Within r2SCAN+D4, β-silver(I) telluride (P2₁/c) is found to have an atomic volume of 22.6 Å^3/atom. As measured, Ag2Te (P21/c) has a volume of 22.61 Å³/atom (diffraction).
Within PBE+D3, EuF2 (Fm-3m) is found to have an atomic volume of 16.6 Å^3/atom. Experiment gives EuF2 (Fm-3m) a volume of 16.23 Å³/atom (diffraction).
K₂EuGeSe₅ (P2₁/c) was studied in DFT (PBE) (remark: it relaxed far from the starting structure), where its spin moment per Eu atom equals 6.73 Bohr magnetons.
platinum diselenide (P3̄m1) was studied in hybrid DFT (HSE06) (remark: it relaxed far from the starting structure), where its E_f equals -0.49 eV/atom.
RbAuI₃ (C2/m) was studied in MS2, where its cell parameter a equals 13.667 Å, its unit-cell edge length b equals 8.030 Å, its c equals 8.476 Å and its ∠(a, c) equals 119.03 deg. In the lab, it shows a = 13.447, b = 7.873, c = 8.767 Å (single crystal, 200 K, single-crystal X-ray diffraction, on the paper's own axes).
K₂Sn₂S₅ (C2/c) was studied in HSEsol, where its E_f equals -0.85 eV/atom.
Within r2SCAN+D4, Y-123 (Pmmm) is found to have an incompressibility of 130 GPa. In the lab, it shows a bulk modulus of 72.5 GPa (200 K, bulk YBCO with microcracks).
zinc manganite (I4₁/amd) was studied in HSE06+D3 (remark: the highest polar mode's), where its zone-center TO phonon frequency equals 637 cm-1.
erbium orthovanadate (I4₁/amd) was studied in r2SCAN+D4, where its cell parameter a equals 7.042 Å and its c equals 6.224 Å. In the lab, it shows a = 7.096, c = 6.273 Å (powder).
Within PBE0, AlB2-type ZrB2 (P6/mmm) is found to have a C33 of 475 GPa, a C44 of 277 GPa and a C66 of 282 GPa. Measurements on it find a C33 of 436.1 GPa (single crystal, 300 K), a C44 of 247.5 GPa (single crystal, 300 K) and a C66 of 255.4 GPa (single crystal, 300 K, rectangular parallelepiped resonance).
Within vdW-DF-cx, scandium aluminate perovskite is found to have a cell parameter a of 5.233 Å, a unit-cell edge length b of 7.219 Å and a c of 4.930 Å. Experiment gives it a = 5.231, b = 7.2, c = 4.936 Å (293 K, diffraction, on the paper's own axes).
Within optB86b-vdW, YAl2 (Fd-3m) is found to have an E_f of -0.56 eV/atom. Measurements on it find a formation enthalpy of -160 kJ/mol (give or take 0.026, at 298 K, by high-temperature Calvet calorimetry).
cubic cesium tin(IV) bromide (structure relaxed with r2SCAN+rVV10) was studied in G₀W₀@r2SCAN, where its calculated smallest direct band-gap energy Eg,dir equals 3.59 eV.
Within r2SCANh, TbB2 (P6/mmm) is found to have a cell parameter a of 3.301 Å and a c of 3.895 Å. When TbB2 (P6/mmm) is measured, a = 3.28, c = 3.86 Å (hexagonal).
rock-salt LaSb (Fm-3m) was studied in DFT (LDA), where its atomic volume equals 32.8 Å^3/atom. In the lab, it shows a volume of 34.17 Å³/atom (diffraction).
Within vdW-DF3-opt2, baryte (barium sulfate) is found to have a C33 of 113 GPa, a C44 of 6.5 GPa and a C66 of 26.4 GPa.
Within rev-vdW-DF2, BaMn₂Sb₂ (I4/mmm) is found to have a spin moment per Mn atom of 3.61 Bohr magnetons. In the lab, BaMn2Sb2 (I4/mmm) shows an ordered moment of 3.83 μB (for Mn, at 6 K, by neutron diffraction, on a single crystal).
Within r2SCAN+D3, with HSE06's ε∞, cobalt tantalate (P4₂/mnm) is found to have an ε(0) of 31.2. Experimentally, CoTa2O6 (P42/mnm) has a static permittivity of 29 (microwave dielectric measurement).
Within DFT (PBE), orthorhombic perovskite barium zirconium sulfide is found to have an E_f of -1.86 eV/atom.
Within RPA, γ-germanium(IV) nitride (using the r²SCAN-relaxed structure) is found to have an incompressibility of 254 GPa. Experiment gives Ge3N4 (Fd-3m) a bulk modulus of 296 GPa (γ).
Within DFT (LDA), fluorite CdF2 (Fm-3m) is found to have a calculated bandgap of 2.99 eV. In experiments on CdF2 (Fm-3m), the band gap is 8.0 eV (approximate value).
LuFe₂O₄ (R3̄m) was studied in RPBE, where its E_f equals -1.87 eV/atom.
Within r2SCAN0, α-vanadia (structure relaxed with r2SCAN+rVV10) is found to have a calculated bandgap of 4.29 eV. Measurements on it find a band gap of 2.24 eV (orthorhombic, semiconducting state, below transition temperature).
Within DFT (PBE), tetragonal bismuthyl chloride (P4/nmm) is found to have a calculated smallest direct band-gap energy Eg,dir of 3.08 eV. Experimentally, BiOCl (P4/nmm) has a smallest direct gap of 3.5 eV (298 K, optical absorption).